Computed values

Within GFN1-xTB (tight binding), InGa3AlAs5 [Imm2] (Imm2 order with 20% unlike pairs) is found to have an energy relative to the Imm2 order with 40% unlike pairs of -20.40 meV/atom. Within GW (G0W0@PBE), marcasite FeS2 [Pnnm] (+1.6% uniaxial strain along [001]) is found to have a computed smallest direct gap of 1.022 eV. AlCu2Ag [P3m1] (at 2.5 GPa) was studied in PBEsol (remark: doubtful), where its density of states within about 0.4 eV of the Fermi level equals 0.259 states/eV per atom. Sr2NF [R-3m] was studied in PBE, where its static dielectric constant equals 25.5. Measurements on unstrained Nb2SrBa3O9 (P63/mmc) find a volume of 16.33 Å³/atom (diffraction). Nb2SrBa3O9 [P6_3/mmc] (-1.5% biaxial strain in the (0001) plane) was studied in r²SCAN, where its volume equals 16.4 Å³/atom. Within PBE, MgZnO2 [Pmn21] is found to have a volume of 12.3 Å³/atom. TiWCo4 [F-43m] was studied in PBEsol, where its magnetic moment equals 0.23 μB/atom. Ag2EuKAs2 [P-3m1] was studied in r²SCAN (remark: doubtful), where its density of states within about 0.2 eV of the Fermi level equals 0.562 states/eV per atom and its spin polarisation near the Fermi level equals 63.74 %. Within PBEsol, Cu2La [P6/mmm] (-0.5% biaxial strain in the (11-20) plane) is found to have a density of states within about 0.2 eV of the Fermi level of 0.608 states/eV per atom, a mean Fermi velocity of 5.404 10⁵ m/s, an energy relative to the unstrained cell of 0.270 meV/atom and a mean in-plane stress, positive in tension of -0.444 GPa. Within PBE, NaLi2F3 [P2/m] (remark: doubtful) is found to have a hole mass (harmonic mean over directions) of 2.623 m_e. Within LDA, AuIn [Imma] is found to have a density of states within about 0.2 eV of the Fermi level of 0.283 states/eV per atom and a mean Fermi velocity of 10.22 10⁵ m/s. RbAu3PI [P3m1] was studied in PET-OMat-S (machine-learned potential), where its formation energy equals -0.34 eV/atom.